Calculated properties

Crystal & Space group & System & Theory & Remark & Calculated band gap [eV] & expt. \\
\hline
ordered Na$_{0.5}$Li$_{0.5}$AuF$_{4}$ & C2/m, no. 12 & +1.2% (001) biaxial strain & GW (G0W0@r2SCAN) & - & 6.67 & - \\
ordered InP$_{0.2}$Sb$_{0.8}$ & I$\bar{4}$, no. 82 & - & B3PW91 & - & 0.62 & - \\
ordered TiI₀.₅Cl₀.₅Br₂ & #6 & at the lattice parameters of Zr₂IClBr₄ & rVV10 & - & 0.18 & - \\
Cu$_{2}$FeO$_{6}$Sr$_{3}$ & C2/m, no. 12 & in the Ca$_{3}$FeCu$_{2}$O$_{6}$ lattice & LDA & - & 0.00 & - \\
CaO$_{16}$W$_{4}$Zn$_{3}$ & P2, no. 3 & - & PBEsol & - & 3.07 & - \\
HSe$_{2}$Ta & R3m, no. 160 & in the TaS$_{2}$H lattice & HSE06+D3 & - & 1.98 & - \\
BaSe$_{3}$ & Pc, no. 7 & - & HSE06 & doubtful: it relaxed to a cell whose proportions differ from the given one's by over 8% & 1.64 & BaSe3 (P-421m): band gap = 1.6 eV (powder, optical absorption edge) \\
CGe$_{3}$Si & Imm2, no. 44 & - & LDA & - & 0.00 & - \\
KAg2SbSe4 & I-42m & +1% biaxial strain in the (100) plane, other dimensions held & HISS & - & 1.54 & - \\
AgAl$_{6}$La & P4/mmm, no. 123 & - & HSE06 & - & 0.00 & - \\
SeTl$_{2}$ & P$\bar{3}$m1, no. 164 & - & optB86b-vdW & - & 0.00 & - \\
ordered Mg$_{0.25}$Cd$_{0.5}$Hg$_{0.25}$S & I$\bar{4}$2m, no. 121 & -0.5% (001) biaxial strain & HSE06 & - & 2.20 & - \\
defect chalcopyrite Ga$_{2}$Te$_{4}$Zn & I$\bar{4}$, no. 82 & - & PBEsol & - & 0.95 & band gap = 1.35 eV (defect chalcopyrite, 298 K, structure uncertain) \\
I$_{4}$LiNa$_{2}$Tl & Cmmm, no. 65 & (010) biaxial strain, ε$_{∥}$ = +1%, ε$_{⊥}$ = 0 & HSE06 & - & 3.61 & - \\
Be3CdSe2Te2 & Fmm2 & - & r2SCAN+D3(BJ)-ATM & - & 1.97 & - \\
AlNb$_{2}$Sc & P4/mmm, no. 123 & - & optB88-vdW & - & 0.00 & - \\